Compound; Space group; Case; Functional; Remark; Result; expt.
potassium monouranate (K2UO4); I4/mmm, #139; vanadium at the U position, V doping level: 20%; DFT-r2SCAN; -; "total magnetic moment per cell 1 μB; max. atomic spin moment ms 0.127 μB"; -
W3V2CN4; P3m1, #156; neutral missing N atom (Va_N) (site 3 of 4), 40-atom supercell; DFT-HSE06; -; DOS near EF (about ±0.4 eV) 0.161 states/eV per atom; -
Au2Y (001); I4/mmm, #139; 13.4 Å thick film; DFT-r2SCAN; -; surface energy per unit area 1.34 J/m²; -
In2Ga3PAs4; Imm2; (010) surface, 10.2 Å film; HSEsol; -; valence band maximum below the vacuum level 5.39 eV; -
ZnCd4O5 (11-20); R3m, #160; 3.5 Å thick film; HISS; -; conduction band minimum below the vacuum level 3.48 eV; -
Cd4SSeTe2; I-42m, #121; -; DFT-r2SCAN; -; "a-axis length 6.302 Å; c lattice constant 12.49 Å"; -
Sn4S4Se3Te; Pm, #6; neutral missing S atom (v_S) (site 4 of 4), 24-atom supercell; r2SCAN+D3(BJ); -; DOS near EF (about ±0.4 eV) 0.089 states/eV per atom; -
AlZn5Y6; Cmmm, #65; -; DFT-r2SCAN; -; "a-axis length 5.045 Å; unit cell dimension b 15.16 Å; c lattice constant 7.162 Å; mass density 5.380 g/cm³; avg. NN distance rNN 3.079 Å; shortest nearest-neighbor distance 3.062 Å"; -
Fe3Mn; P63/mmc, #194; -; DFT-PBEsol; doubtful; "DOS near EF (about ±0.2 eV) 0.941 states/eV per atom; spin polarisation of the electronic states near the Fermi level -19.64 %; isotropic shear modulus μ (Hill approximation) 185.7 GPa; isotropic Young's modulus in the Voigt–Reuss–Hill (VRH) scheme 444.1 GPa; elastic tensor component C11 513.5 GPa; elastic tensor component C12 164.1 GPa"; -
InCuAuTi (110); F-43m, #216; 9.0 Å thick film; DFT-r2SCAN; -; DOS near EF (about ±0.2 eV) 0.587 states/eV per atom; -
AgH3NBr; P21/m, #11; -; DFT-r2SCAN; -; volume 14.1 Å3/atom; volume 13.75 Å³/atom (100 K, diffraction)
Ag2Au3; P4/m, #83; neutral missing Au atom (v_Au) (next to 4 Ag and 8 Au), 30-atom supercell; DFT-r2SCAN; -; DOS near EF (about ±0.4 eV) 0.257 states/eV per atom; -
Nb2ScB6 (10-10); P6/mmm, #191; 18.6 Å thick film; EV93; -; workfunction 4.42 eV; -
SrRu2Ge2; I4/mmm; (100) surface, 8.6 Å film; TASK; -; workfunction 3.63 eV; -
CrAsTe (100); Pca21, #29; 12.6 Å thick film; DFT (LDA); -; valence band maximum below the vacuum level 4.98 eV; -
In2HfCl2Br4; C2/m; -; DFT-HSE06; -; theoretical Eg^dir 3.824 eV; -